{"formula": "Ba2SrTi3O9", "sg": "Cmmm", "case": "-3% biaxial strain in the (001) plane", "xc": "PBEsol", "calculated direct gap Eg,dir [eV]": 1.906}
{"formula": "GaBP2", "sg": "P3m1, trigonal", "case": "+2% biaxial strain in the (0001) plane", "xc": "HSE06@PBE", "calculated direct gap Eg,dir [eV]": 1.628}
{"formula": "NaBiO3", "sg": "R-3c", "xc": "HSE06@PBE", "calculated direct gap Eg,dir [eV]": 1.311}
{"formula": "Mg2Cd4Se3Te3", "sg": "P3m1", "case": "-2.4% uniaxial strain along [11-20]", "xc": "HSE06", "calculated direct gap Eg,dir [eV]": 1.239}
{"formula": "Sn2SeS", "case": "ultrathin sheet", "xc": "LDA", "calculated direct gap Eg,dir [eV]": 0.974}
{"formula": "SnSi4C5", "sg": "P3m1, trigonal", "case": "+1.5% biaxial strain in the (0001) plane", "xc": "GW (G0W0@PBE)", "calculated direct gap Eg,dir [eV]": 3.297}
{"formula": "wurtzite aluminium phosphide", "sg": "P6_3mc, hexagonal", "case": "+3% uniaxial strain along [11-20]", "xc": "HSE06", "calculated direct gap Eg,dir [eV]": 2.910, "experiment": "unstrained AlP (F-43m): smallest direct gap 3.62 eV"}
{"formula": "ScGe2NbO6", "sg": "Amm2", "case": "-1% biaxial strain in the (001) plane", "xc": "GLLB-SC", "calculated direct gap Eg,dir [eV]": 4.824}
{"formula": "ferroelectric orthorhombic zirconium oxide", "case": "+1.2% uniaxial strain along [100]", "xc": "PBEsol", "calculated direct gap Eg,dir [eV]": 3.973, "experiment": "unstrained ZrO2 (monoclinic, P21/c): smallest direct gap 5.3 eV (electron energy loss spectroscopy)"}
{"formula": "Cs2YAuCl6", "sg": "Fm-3m", "case": "on the lattice of Rb2YAuCl6", "xc": "PBE0@PBE", "calculated direct gap Eg,dir [eV]": 4.711}
{"formula": "GeSi3O8", "sg": "P3", "case": "-1% biaxial strain in the (0001) plane", "xc": "r2SCAN", "calculated direct gap Eg,dir [eV]": 5.538}
{"formula": "6H-CdI2", "sg": "P-3m1", "case": "+3% biaxial strain in the (0001) plane, other dimensions held", "xc": "LDA", "calculated direct gap Eg,dir [eV]": 1.998, "experiment": "CdI2 (P63mc): smallest direct gap 3.8 eV (at an unstated temperature, by optical reflectivity, on a single crystal)"}